## VBeAl<sub>2</sub> [#129]
DFT-PBE results
G: 92 GPa
modulus of elasticity: 220 GPa

## Ag<sub>3</sub>Tl<sub>3</sub>P<sub>2</sub> [#166]
r2SCAN+rVV10 results
G: 8.9 GPa
modulus of elasticity: 25 GPa

## Th3Ir2ZnGa3 [P-62m], no spin
DFT-r2SCAN results
G: 47 GPa
modulus of elasticity: 125 GPa

## Si<sub>3</sub>B<sub>18</sub>As<sub>8</sub>S [#150]
r2SCAN+rVV10 results
G: 46 GPa
modulus of elasticity: 111 GPa

## monoclinic Na<sub>3</sub>AlF<sub>6</sub>
DFT-PBE results
G: 27 GPa
modulus of elasticity: 68 GPa
measured: shear modulus 27 GPa (polycrystal, 99.5% dense, resonance frequency and static compression), Young's modulus 68 GPa (polycrystal, 99.5% dense, resonance frequency and static compression)

## Cu2ZnSnS4 [I-4]
DFT-r2SCAN results
G: 32 GPa
modulus of elasticity: 85 GPa

## CaZn(CO<sub>3</sub>)<sub>2</sub> [#122]
DFT-r2SCAN results
G: 27 GPa
modulus of elasticity: 73 GPa

## VSeS [#186]
r2SCAN+rVV10 results
G: 27 GPa
modulus of elasticity: 68 GPa

## BaSrAuBi [#216]
r2SCAN+rVV10 results
G: 18 GPa
modulus of elasticity: 48 GPa

## Tl<sub>3</sub>InAs<sub>2</sub> [#2], no spin
r2SCAN+rVV10 results
G: 11 GPa
modulus of elasticity: 30 GPa

## YNi<sub>2</sub>B<sub>3</sub> [#139]
DFT-r2SCAN results
G: 51 GPa
modulus of elasticity: 139 GPa

## SiO<sub>2</sub> [#20]
DFT-r2SCAN results
G: 28 GPa
modulus of elasticity: 57 GPa
measured: SiO2 (amorphous, silica glass): shear modulus 31.2 GPa; SiO2 (amorphous, vitreous): Young's modulus 73 GPa (298 K)